Simulation summary

PET-OMat-S (machine-learned potential) predicts that monoclinic Co10Pt5Ni in Pm has a V/N of 12.5 Å3/atom.
PET-OMAD-S (machine-learned potential) gives tetragonal RuPt in P4/mmm a V/N of 14.1 Å3/atom.
DFT (PBEsol) predicts that monoclinic Mg10SSe8Te in Cm has a V/N of 26.4 Å3/atom.
DFT (PBEsol) gives tetragonal Na2TaNbO6 in P4/m a V/N of 11.9 Å3/atom.
DFT (PBE) predicts that orthorhombic Ge2Sn in Imm2 has a V/N of 27.8 Å3/atom.
PET-MAD-S 1.6 (machine-learned potential) predicts that rhombohedral GaAlNP in R3m has a V/N of 15.5 Å3/atom.
PET-OMat-S (machine-learned potential) predicts that tetragonal LuPtGa2 in P4/mmm has a V/N of 18.1 Å3/atom.
PET-OMat-S (machine-learned potential) gives orthorhombic Sc3Al2N5 in Immm a V/N of 10.4 Å3/atom.
PET-OMAD-S (machine-learned potential) gives Cu6ZnGe in P-6m2 (+0.8% biaxial strain in the (0001) plane) a V/N of 12.1 Å3/atom.
EAM (force field) gives hexagonal FePtNi2 in P-6m2 (+1.2% axial strain in the [1-100] direction) a V/N of 11.9 Å3/atom.
r2SCAN meta-GGA predicts that hexagonal Pd2CuSn in P-6m2 has a V/N of 18.0 Å3/atom.
EAM (force field) gives tetragonal CoAgCuAl in I-4m2 a V/N of 14.4 Å3/atom.
DFT (PBEsol) gives Pt3CoGeSi3 in Pm (-1.5% biaxial strain in the (001) plane) a V/N of 14.1 Å3/atom.
PET-OMAD-S (machine-learned potential) gives C15 ZrV2 (-3.6% (001) biaxial strain) a V/N of 15.6 Å3/atom. In the lab, unstrained ZrV2 (Fd-3m) shows a volume of 17.15 Å³/atom (diffraction).
SevenNet-0 (machine-learned potential) predicts that CuAgIn5Sn in P4mm (at 1.5 GPa) has a V/N of 23.0 Å3/atom.
DFT (PBEsol) gives orthorhombic HfSi2O6 in C222 a V/N of 17.0 Å3/atom.
MACE-MPA-0 (machine-learned potential) gives orthorhombic AlGaO3 in Pnma a V/N of 9.5 Å3/atom.
DFT-LDA predicts that orthorhombic Zn3SSe2 in Imm2 has a V/N of 20.7 Å3/atom.
DFT (PBEsol) predicts that rhombohedral Li2Mg4CoAu in R-3m (-2.4% axial strain in the [0001] direction) has a V/N of 16.1 Å3/atom.
MACE-MPA-0 (machine-learned potential) gives Cr3Mn3Zn2C2 in P4mm a V/N of 11.6 Å3/atom.
revPBE gives monoclinic Mg2CdZn3O6 in Cm a V/N of 13.4 Å3/atom.
r2SCAN meta-GGA predicts that Cu (copper) has a V/N of 11.5 Å3/atom. In experiments on it, the volume is 11.81 Å³/atom (diffraction).
PBE+D3(BJ) predicts that hexagonal ScVSe2Te2 in P-6m2 has a V/N of 23.7 Å3/atom.
PET-MAD-S 1.6+D3(BJ) (machine-learned potential) predicts that tetragonal Ti2CO2 in I-4m2 (at a pressure of 3 GPa) has a V/N of 11.7 Å3/atom.